Computed values

In the lab, unstrained Bi4Si3O12 (I-43d) shows a volume of 14.28 Å³/atom (diffraction). DFT (PBEsol) gives eulytine (bismuth orthosilicate) (-0.8% uniaxial deformation along [001]) a cell volume per atom of 14.2 A^3/atom. DFT (LDA) gives AgNCO (space group R3m) (remark: doubtful: it relaxed to a cell whose proportions differ from the given one's by over 8%) a cell volume per atom of 13.0 A^3/atom. In the lab, Ag (Fm-3m) shows a volume of 17.05 Å³/atom (293 K, diffraction). DFT (PBEsol) predicts that silver (space group R-3m) has a cell volume per atom of 16.7 A^3/atom. MACE-MPA-0 (machine-learned potential) gives Zr2ScTlO6 (space group Amm2) a cell volume per atom of 21.0 A^3/atom. In the lab, unstrained MnCoP (Pnma) shows a volume of 11.64 Å³/atom (diffraction). DFT (PBEsol) gives MnCoP (space group P-62m) (+1.5% uniaxial deformation along [1-100]) a cell volume per atom of 10.9 A^3/atom. DFT (PBE) predicts that InAlLi2I6 (space group Fm-3m) has a cell volume per atom of 42.8 A^3/atom. DFT (PBEsol) gives AlGaAs2 (space group Cm) (+2% biaxial strain parallel to (001)) a cell volume per atom of 23.5 A^3/atom. SevenNet-0 (machine-learned potential) gives PbSi2N4 (space group I-42d) a cell volume per atom of 12.2 A^3/atom. DFT (r2SCAN) predicts that SnSi11 (space group C222) (+1.6% biaxial strain parallel to (001)) has a cell volume per atom of 16.6 A^3/atom. DFT (LDA) gives PdPtSi (space group F-43m) (-1.5% uniaxial deformation along [001]) a cell volume per atom of 14.8 A^3/atom. PET-OMat-S (machine-learned potential) predicts that MoTiN2 (space group P6_3/mmc) (-3% biaxial strain parallel to (0001)) has a cell volume per atom of 9.4 A^3/atom. When TaNO (C2/m) is measured, the volume is 13.51 Å³/atom (diffraction). SevenNet-l3i5 (machine-learned potential) predicts that gamma-TaNO has a cell volume per atom of 13.8 A^3/atom. Experimentally, unstrained AlH3 (Pnnm) has a volume of 9.52 Å³/atom (293 K, diffraction). DFT (LDA) gives alpha-alane (aluminum hydride) (-0.8% biaxial strain parallel to (0001)) a cell volume per atom of 7.7 A^3/atom. Experiment gives Ni3TeO6 (R3) a volume of 10.37 Å³/atom (292 K, diffraction). SevenNet-0 (machine-learned potential) gives nickel orthotellurate (space group R3) (remark: not the ground state) a cell volume per atom of 10.7 A^3/atom. Experiment gives PbSe (Fm-3m) a volume of 28.67 Å³/atom (298 K, diffraction). PW91 gives rock-salt PbSe (space group Fm-3m) a cell volume per atom of 29.9 A^3/atom. DFT (PBEsol) gives SnSiO4 (space group P6_3) a cell volume per atom of 19.2 A^3/atom. DFT (PBEsol) predicts that GeSi2 (space group Imm2) (at 2 GPa) has a cell volume per atom of 20.5 A^3/atom. SevenNet-l3i5 (machine-learned potential) predicts that Ta4N5 (space group I4/m) (+1% biaxial strain parallel to (110)) has a cell volume per atom of 11.5 A^3/atom. SevenNet-l3i5 (machine-learned potential) predicts that Ta2LuYO8 (space group P2) has a cell volume per atom of 12.6 A^3/atom. DFT (PBEsol) predicts that Zr3HfO8 (space group P-4m2) has a cell volume per atom of 11.0 A^3/atom. AM05 gives NbCrS2O10 (space group P4) a cell volume per atom of 11.2 A^3/atom. DFT (PBEsol) gives Cd5SeTe4 (space group I4/mmm) (+1% uniaxial strain along [110]) a cell volume per atom of 26.3 A^3/atom. PET-OMat-S (machine-learned potential) gives GaIn2N3 (space group Pm) (-1.2% uniaxial deformation along [010]) a cell volume per atom of 14.5 A^3/atom. PET-OMAD-S+D3(BJ) (machine-learned potential) predicts that ScMgKN2 (space group P-4m2) has a cell volume per atom of 18.1 A^3/atom. SevenNet-l3i5 (machine-learned potential) gives Nb2LiNaO6 (space group R3) a cell volume per atom of 12.0 A^3/atom. PET-OMAD-S+D3(BJ) (machine-learned potential) gives ZrMgCSe (space group P3m1) a cell volume per atom of 20.7 A^3/atom. PET-OMat-S (machine-learned potential) gives ScFeLa2O6 (space group P4/mmm) a cell volume per atom of 12.9 A^3/atom. GFN1-xTB (tight binding) gives Si3C (space group P-4m2) a cell volume per atom of 16.0 A^3/atom. DFT (PBEsol) gives MoLaNaO5 (space group P4/nmm) a cell volume per atom of 15.7 A^3/atom. SevenNet-l3i5 (machine-learned potential) gives GaYCu2S4 (space group I-4) a cell volume per atom of 21.3 A^3/atom. DFT (r2SCAN) gives Pd4Se3S5 (space group R3) (+3% biaxial strain parallel to (10-10)) a cell volume per atom of 18.9 A^3/atom. DFT (LDA) gives GaInCl2Br2 (space group C2/m) a cell volume per atom of 25.1 A^3/atom.